Calculated properties

- Cd3HgZnS5 (Cm): DFT-HSE06 calculated band gap 1.8 eV
- HfSeTe, 2D sheet, same cell size and shape as VSeTe: DFT-PBEsol density of states within about 0.2 eV of the Fermi energy 0.881 states/eV per atom
- ordered In0.5Ga0.5Se (R3m), pressurized to 4 GPa: DFT (LDA) frequency of the lowest Γ-point optical mode (negative values denote imaginary frequencies) 51.05 cm⁻¹
- MoPdGe (P4/nmm): DFT-PBEsol ΔEf -0.1 eV per atom
- cubic perovskite CsPbCl3: PBE+D3 calculated band gap 2.0 eV
- MnTe (P6_3/mmc): HSE03 (remark: doubtful: the result may owe much to the strain of another method's geometry) largest atomic spin magnetic moment 4.275 μB [experimental value: ordered moment = 4.62 μB (for Mn, at 2 K, by neutron diffraction, on a single crystal)]
- Li2GeO3 (Cmc2_1), (001) biaxial strain, ε = -0.8%: rigid-ion Morse (force field) strain energy per atom 0.518 meV/atom, half-trace of the in-plane stress tensor (compression negative) -0.965 GPa
- Ag (I4/mmm): DFT-PBEsol density of states within about 0.4 eV of the Fermi energy 0.283 states/eV per atom
- monoclinic AlNbO4 (C2/m), uniaxial strain ε = -1% along [001]: DFT-PBE me* 1.28 m_e
- PbRuO3 (Pm-3m): DFT-PBEsol density of states at the Fermi level 0.611 states/eV per atom, near-EF spin polarization -2.41 %, largest atomic spin magnetic moment 0.646 μB
- VHI (P63/mmc): PET-OMat-S (machine-learned potential) (remark: without LO-TO splitting) maximum zone-center phonon frequency (no LO-TO splitting) 1923 cm⁻¹
- Na2SO4-V, uniaxial strain ε = +3% along [100]: HSE06@PBE calculated minimum direct band gap 7.262 eV
- Pb2MoWO8 (I-4), uniaxial strain ε = -1% along [110]: DFT-PBEsol calculated minimum direct band gap 2.828 eV
- AgCuCr2Se4 (Cm), (001) biaxial strain, ε = +2%: DFT-PBE largest atomic spin magnetic moment 2.742 μB
- MgCdZnO3 (P3m1): LDA (VWN) me* 0.20 m_e
- Bi-IV (Cmce), (001) biaxial strain, ε = -0.5%: optB88-vdW calculated band gap 0.0 eV [experimental value: Bi (phase not stated): band gap = 0.8 eV (monolayer, planar honeycomb bonded to SiC(0001), topologically nontrivial gap)]
- Li2Cr3SeO8 (R-3m): DFT-PBEsol (remark: doubtful) density of states within about 0.4 eV of the Fermi energy 0.164 states/eV per atom, near-EF spin polarization 99.75 %
- HfSn3O8 (Cmmm), -1.5% biaxial strain parallel to (001), zero out-of-plane strain: DFT-PBE frequency of the lowest Γ-point optical mode (negative values denote imaginary frequencies) 92.52 cm⁻¹, direction-averaged optical dielectric constant 4.484, direction-averaged n(0) 2.118
- PtAs2 (Pa-3): DFT-PBE longitudinal sound velocity vl (polycrystalline) 4.895 km/s, vt (polycrystal) 2.857 km/s, θD from elastic constants 355.4 K [experimental value: Debye temperature = 325 K (approximate)]
- Ba3HfSn2O9 (P-3m1): DFT-PBEsol mass per unit volume 7.607 g cm⁻³, ⟨dNN⟩ 2.235 Å, cell parameter a 5.848 Å, c-axis length 7.163 Å, average Hf-site bond length (6 nearest neighbors) 2.062 Å
- AgCo2 (P-3m1), same cell size and shape as RhCo2: PET-OMat-S (machine-learned potential) (remark: without LO-TO splitting) maximum zone-center phonon frequency (no LO-TO splitting) 332 cm⁻¹
- Cu2CdSnO4 (P-3m1), +1.6% biaxial strain in the (11-20) plane, other dimensions held: DFT-PBE calculated band gap 0.0 eV
- AgInBi2 (Immm), (001) biaxial strain, ε = +2%: DFT-PBE average volume per atom 29 Å3/atom
- SrSi2 (I4/mmm): MACE-MPA-0 (machine-learned potential) elastic stiffness c11 51.66 GPa, elastic stiffness c12 27.88 GPa, elastic stiffness c13 3.52 GPa, elastic stiffness c33 142.7 GPa, elastic stiffness c44 -6.95 GPa